{"compound": "tetragonal silica", "space_group": "I41/amd", "system": "+0.5% [100] uniaxial strain", "method": "DD-RSH-CAM", "theoretical smallest direct gap [eV]": 11.82, "observed": "unstrained SiO2 (P42/mnm): optical gap = 8.75 eV (single crystal, 290 K, optical absorption threshold)"}
{"compound": "trigonal PbNi2Cl6", "space_group": "P-31m", "method": "DD-RSH-CAM", "theoretical band gap [eV]": 5.2}
{"compound": "trigonal YGeTaO6", "space_group": "P312", "system": "(0001) in-plane biaxial strain of -2%", "method": "DFT (PBEsol)", "theoretical smallest direct gap [eV]": 3.772}
{"compound": "orthorhombic NbCu2", "space_group": "Immm", "method": "DFT (PBEsol)", "remark": "doubtful", "density of states within about 0.2 eV of the Fermi level [states/eV per atom]": 0.546, "mean Fermi velocity [10⁵ m/s]": 3.972}
{"compound": "chalcopyrite cadmium germanium arsenide", "system": "(100) in-plane biaxial strain of -3.6%", "method": "PET-OMat-S (machine-learned potential)", "volume [Å³/atom]": 25}
{"compound": "NaLiNb2S4", "space_group": "P-3m1", "method": "HSE06 hybrid DFT", "energy of formation [eV/atom]": -1.4}
{"compound": "SnPbCd6Se6Te2", "space_group": "Pm", "method": "DFT (PBEsol)", "theoretical band gap [eV]": 0.0}
{"compound": "rhombohedral lutetium oxyfluoride", "space_group": "R-3m", "method": "r2SCAN meta-GGA", "theoretical band gap [eV]": 5.7}
{"compound": "BaAgBr6", "space_group": "R-3m", "method": "HSE06 hybrid DFT", "remark": "doubtful: it includes the strain energy of another functional's geometry", "energy of formation [eV/atom]": -0.9}
{"compound": "Ir5Ni3", "space_group": "I-4m2", "system": "-0.8% biaxial strain in the (001) plane", "method": "r2SCAN meta-GGA", "density of states within about 0.2 eV of the Fermi level [states/eV per atom]": 1.513, "energy relative to the unstrained cell [meV/atom]": 2.232, "mean in-plane stress, positive in tension [GPa]": -3.756}
{"compound": "tetragonal TmMn2Sn2", "space_group": "I4/mmm", "system": "lattice fixed to that of TmMn2Ge2", "method": "r2SCAN meta-GGA", "net moment [μB/atom]": 1.7}
{"compound": "CaAg2S2", "space_group": "P-3m1", "system": "at 20 GPa", "method": "r2SCAN+rVV10", "volume [Å³/atom]": 17}
{"compound": "trigonal RbTlZn2P2", "space_group": "P-3m1", "method": "DFT (PBEsol)", "density [g/cm³]": 5.551, "mean distance to the nearest neighbour [Å]": 2.694, "lattice constant a [Å]": 4.033, "lattice constant c [Å]": 10.25, "mean distance from the P site to its 3 nearest neighbours [Å]": 2.331}
{"compound": "monoclinic Mn16GaGe", "space_group": "C2/m", "method": "DFT (PBEsol)", "lowest optical phonon at the zone centre (negative if imaginary) [cm⁻¹]": 79.00}
{"compound": "tetragonal Ni2AuIn", "space_group": "P4/mmm", "method": "DFT (PBEsol)", "density of states within about 0.2 eV of the Fermi level [states/eV per atom]": 0.316, "mean Fermi velocity [10⁵ m/s]": 3.969}
{"compound": "rhombohedral strontium plumbate", "space_group": "R-3c", "method": "WC", "theoretical smallest direct gap [eV]": 0.620, "observed": "SrPbO3 (Pnma): band gap = 1.76 eV (optical)"}